DFT results

Crystal; Space group; Theory; MLIP-relaxed volume [Å³/atom]; MLFF-predicted E_form after MLFF relaxation [eV/atom]; ML-potential decomposition energy (negative if stable, all structures relaxed with the same potential) [meV/atom]; experimental value
LiErMg3O5; Imm2, #44; the learned potential PET-OMat, at its own relaxed structure and not DFT's; 10.62; -2.763; 54; -
WFeB3; Cmcm, #63; the learned potential PET-OMATPES, at its own relaxed structure and not DFT's; 9.02; -0.114; 198; -
Co2Pt2O8H3; P1, #1; the learned potential PET-OMATPES, at its own relaxed structure and not DFT's; 9.71; -0.892; 79; -
Hf2Ni3Si; P63/mmc; the learned potential PET-OMATPES, at its own relaxed structure and not DFT's; 13.63; -0.664; 46; -
PtZnGe; P4/nmm, #129; the learned potential PET-MAD, at its own relaxed structure and not DFT's; 16.51; -0.295; 140; -
LiCo2SbO6; R3, #146; the learned potential PET-OMATPES, at its own relaxed structure and not DFT's; 9.39; -1.526; 61; -
Pb7Cu2O7I4; Cm; the learned potential PET-MAD, at its own relaxed structure and not DFT's; 25.31; -0.974; 71; -
K2SbF5; Pc, #7; the learned potential PET-MAD, at its own relaxed structure and not DFT's; 20.84; -2.772; 65; K2SbF5 (Cmcm): volume 17.45 Å³/atom (diffraction)
HfNbI8; P1, #1; the learned potential PET-MAD, at its own relaxed structure and not DFT's; 39.45; -0.780; 39; -
Dy4Bi2O9; C2/m; the learned potential PET-OMat, at its own relaxed structure and not DFT's; 14.82; -2.759; 40; -
Li3AgNb2O4; R-3m, #166; the learned potential PET-MAD, at its own relaxed structure and not DFT's; 10.92; -2.107; 34; -
BaCuTi2O6; I-4m2, #119; the learned potential PET-MAD, at its own relaxed structure and not DFT's; 13.29; -2.642; 235; -
Zr7Ti2Fe2Al8; Amm2, #38; the learned potential PET-OMATPES, at its own relaxed structure and not DFT's; 17.90; -0.440; 45; -
UNiBi2N; P4/nmm, #129; the learned potential PET-OMATPES, at its own relaxed structure and not DFT's; 22.81; -0.547; 165; -
Pt7Al8; R-3, #148; the learned potential PET-MAD, at its own relaxed structure and not DFT's; 16.24; -0.976; 120; -
Tm5CuAl2; I4/mcm, #140; the learned potential PET-OMat, at its own relaxed structure and not DFT's; 24.36; -0.235; 63; -
Cs2NaMnF6; C2, #5; the learned potential PET-OMATPES, at its own relaxed structure and not DFT's; 18.08; -2.965; 68; -
V4WO13; Pmm2, #25; the learned potential PET-OMATPES, at its own relaxed structure and not DFT's; 12.73; -2.346; 11; -
PtAl; Pm-3m, #221; the learned potential PET-MAD, at its own relaxed structure and not DFT's; 14.52; -0.988; 118; PtAl (P213): formation enthalpy -47.95 kcal/mol (298 K)
SrCuSb2; P4/nmm, #129; the learned potential PET-MAD, at its own relaxed structure and not DFT's; 26.12; -0.593; 39; -
U2Ir5PdB; P4/mmm, #123; the learned potential PET-OMATPES, at its own relaxed structure and not DFT's; 15.88; -0.614; 58; -
GdO3H3; Pmn21, #31; the learned potential PET-OMATPES, at its own relaxed structure and not DFT's; 9.52; -2.010; 47; GdO3H3 (P63/m): volume 9.00 Å³/atom (diffraction)
Na2ThGe2O7; P-1, #2; the learned potential PET-MAD, at its own relaxed structure and not DFT's; 15.23; -2.458; 35; -
La2Mo2Co15; R-3m, #166; the learned potential PET-OMATPES, at its own relaxed structure and not DFT's; 13.45; 0.041; 78; -